Computed values

Mg5Pt20Zn13Sn2 (space group P1), far pair; HSE06 hybrid DFT; D(E) averaged from about 0.4 eV below to about 0.4 eV above E_F: 0.184 states/eV per atom
silver chloride (AgCl) (space group P4₂/mnm, tetragonal); HSE06 hybrid DFT; computed direct gap E_g,dir: 2.625 eV; vs measured: AgCl (Fm-3m): smallest direct gap 5.1 eV (roughly, at an unstated temperature, from the absorption edge)
K2Cd2F2Br3Cl (space group Pm); DFT (PBEsol); ΔH_f: -1.74 eV per atom
CuTiZr₂ (110) surface (space group P4/mmm, tetragonal), thickness t = 6.5 Å; r2SCAN meta-GGA; γ_surf: 1.76 J m⁻²
Fe4Co3PtNi2 (space group Amm2); HSE06 hybrid DFT; net spin moment: 1.95 μB per atom
MoTe₈TiW₂ (space group Pmm2, orthorhombic); rev-vdW-DF2; D(E) averaged from about 0.4 eV below to about 0.4 eV above E_F: 0.454 states/eV per atom
Bi₅La₈Si (space group I4̄, tetragonal), neutral Oᵢ defect, calculated in a cell of 28 atoms; r2SCAN+D3(BJ)-ATM; D(E) averaged from about 0.4 eV below to about 0.4 eV above E_F: 0.775 states/eV per atom
Li2ClBr (space group I-42d), Te substituting for Cl, 1 in 8; DFT (PBEsol); net spin magnetic moment per cell: 1 μB; maximum site-projected spin moment: 0.339 μB
NiSi₂V₂ (space group C2/m, monoclinic); HSE06 hybrid DFT; computed energy gap: 0.00 eV
Ca3VN3 (space group Cmcm), (001) surface, 10.0 Å film; DFT-LDA; E_vac − E_VBM: 2.43 eV
Sb₄Te₃ (space group R3̄m, rhombohedral), Nb_Sb defect (6-fold site), 1 of 28 replaced; r2SCAN meta-GGA; unit-cell parameter a: 4.294 Å; lattice parameter c: 43.73 Å; avg. dopant–NN distance (6 neighbors): 2.894 Å; atomic volume change ΔΩ/Ω_0: -0.313 %
CrCu₃Pt₄ (space group C2/m, monoclinic); r2SCAN meta-GGA (remark: doubtful: the average over energy may be far from the value at the Fermi level itself, and can even change the other way); degree of spin polarisation around E_F: 23.71 %
TiMoCo6 (space group P4/mmm), neutral Mo-on-Ti antisite, 32-atom cell, from the pure elements; r2SCAN meta-GGA; energy of formation: 1.19 eV
Ag₄PdSn (space group C2, monoclinic); DFT (PBEsol); D(E) averaged from about 0.4 eV below to about 0.4 eV above E_F: 0.288 states/eV per atom; ω_max(Γ) of the simulation cell: 182.1 cm^-1
F₃O₃Tl₃W (space group R3, rhombohedral); rSCAN; computed energy gap: 3.51 eV
C15 Co₂Nb (space group Fd3̄m, cubic), Sb_Nb defect, 1 of 8 replaced; HSE06 hybrid DFT (remark: doubtful: it includes the strain energy of another functional's geometry); energy of substitution: -0.15 eV
Ti2CoNiPt4Al4 (space group Cm); HSEsol (remark: doubtful: the average over energy may be far from the value at the Fermi level itself, and can even change the other way); D(E) averaged from about 0.4 eV below to about 0.4 eV above E_F: 0.506 states/eV per atom
BiGePd (100) surface (space group C2/m, monoclinic), thickness t = 17.5 Å; DFT-LDA; D(E) averaged from about 0.2 eV below to about 0.2 eV above E_F: 0.391 states/eV per atom
SbVO4 (space group P21/c); HSE06 hybrid DFT (remark: not the ground state; doubtful); computed energy gap: 1.78 eV
Co₂Ga₃Ni (space group P3̄m1, trigonal); DFT (PBEsol); C13: 110.4 GPa; C33: 339.7 GPa; C44: 42.23 GPa; maximum site-projected spin moment: 0.546 μB; Poisson's ratio ν_H in the Hill approximation: 0.391; aggregate compressional wave velocity V_P: 5.146 km s⁻¹
Ga₃Ir₂NiTi₃ (101̄0) surface (space group P6̄2m, hexagonal), thickness t = 18.4 Å; HSE06 hybrid DFT; D(E) averaged from about 0.2 eV below to about 0.2 eV above E_F: 0.241 states/eV per atom
Ir₅Ru (space group Cmmm, orthorhombic); MACE-MPA-0 (machine-learned potential); ΔH_f: -0.02 eV per atom
neodymium oxybromide (NdOBr) (space group P4/nmm, tetragonal); DFT (PBEsol); unit-cell parameter a: 3.967 Å; volumetric mass density: 6.761 g/cc; avg. NN distance r_NN: 2.592 Å; smallest interatomic separation: 2.298 Å; vs measured: a = 4.01, c = 7.6 Å (PbFCl type)
In₂PtSc (100) surface (space group I4/mmm, tetragonal), thickness t = 9.0 Å; DFT-LDA (remark: doubtful); D(E) averaged from about 0.2 eV below to about 0.2 eV above E_F: 0.558 states/eV per atom